First-principles data

crystal & symmetry & case & measured & method & volume [Å^3/atom] \\
\hline
Ga2Co & P4/mmm & (110)-plane biaxial strain: +1% & - & PBEsol & 14.6 \\
Cu2PrB2 & Fmmm & - & - & PBEsol+U & 12.6 \\
Ti2B & R3m & - & - & HSE06 & 13.1 \\
AuCuCoSn & P3m1 & at 10 GPa & - & HSE06 & 15.8 \\
AlCu2Ru & F-43m & - & - & SevenNet-0 (machine-learned potential) & 12.8 \\
GeAs2Te4 & R-3m & - & - & rVV10 & 29.3 \\
In4YN5 & I-4m2 & - & - & LDA & 15.8 \\
BAl3N2As2 & Cm & - & - & HSEsol & 13.7 \\
RbKO & F-43m & - & - & HSE06 & 24.0 \\
HgSrSi & P63/mmc & +2.4% strain applied along the [0001] axis & - & PET-MAD-S 1.6 (machine-learned potential) & 26.4 \\
SnGa2ZnN4 & I-4 & - & - & HSE06 & 12.4 \\
LiCsI2 & P4/nmm & - & - & MS0 & 42.3 \\
AlInP2 & P-4m2 & 2 GPa & - & PBEsol & 22.2 \\
AlB2-type ZrB2 & P6/mmm & (10-10)-plane biaxial strain: +1% & unstrained ZrB2 (P6/mmm): volume 10.18 Å³/atom (diffraction) & SCAN & 10.4 \\
TiRuSi & Pnma & - & TiRuSi (Ima2): volume 14.16 Å³/atom (diffraction) & mBEEF & 14.2 \\
BiCaSrSbO6 & R3 & - & - & PBEsol & 14.4 \\